monoclinic Hf2CrN3 [C2/m], ordered Immm structure by DFT-LDA -> net magnetic moment μ 0.35 μ_B/atom
tetragonal Hf4CrN5 [I4/m], (001) plane strained biaxially by -2% by DFT (PBEsol) -> cell parameter a 6.846 Å, cell length c 4.492 Å, density ρ 13.19 g/cm³, mean nearest-neighbor separation 2.137 Å, shortest Hf–X distance (X in the first shell) 2.133 Å, longest Hf–neighbour distance in the first coordination sphere 2.247 Å
orthorhombic SiSe2 [Ibam] by rev-vdW-DF2 -> V/N 27.7 Å^3/atom [experiment: volume = 28.25 Å³/atom (diffraction)]
Fe4Pt3Pd [Cmmm], +0.5% biaxial strain in the (010) plane by EAM (force field) -> V/N 13.0 Å^3/atom
orthorhombic Ta3Zr5Si8 [Pmm2] by PET-OMat-S (machine-learned potential) -> lowest zone-centre optic mode frequency (negative when imaginary) -65.94 1/cm
monoclinic ordered InP0.5As0.25Sb0.25 [Cm] by PET-MAD-S 1.6 (machine-learned potential) (remark: without LO-TO splitting) -> top zone-centre optical mode 304 1/cm
orthorhombic MnNi [Amm2], +2% [010] uniaxial strain by PET-OMat-S (machine-learned potential) -> V/N 10.9 Å^3/atom [experiment: unstrained MnNi (P4/mmm): volume = 11.89 Å³/atom (diffraction)]
MnGaAlSe4, isolated sheet by DFT (PBE) -> N(E) within ~0.2 eV of EF 0.253 states/eV per atom, spin polarization near the Fermi level 23.44 %, largest on-site spin moment 4.041 Bohr magnetons
Ge9Si [I-4m2] by DFT (PBEsol) (remark: doubtful: the gap is so narrow that the bands may be inverted) -> directionally averaged hole effective mass (harmonic mean) 0.040 mₑ
tetragonal LaLuGa2S6 [P4/mmm] by DFT (PBEsol) -> density ρ 5.288 g/cm³, mean nearest-neighbor separation 2.511 Å, cell parameter a 4.670 Å, cell length c 9.298 Å, average nearest-neighbor distance at the 12-coordinate Lu site 3.196 Å
tetragonal CsInCl4 [P42/nmc] by DFT (PBEsol) -> V/N 37.6 Å^3/atom
Ti2GeSi3 [C222], +1.5% uniaxial strain along [001] by DFT (PBE) -> E_strain 3.295 meV atom⁻¹, σ (uniaxial, tension positive) 4.934 GPa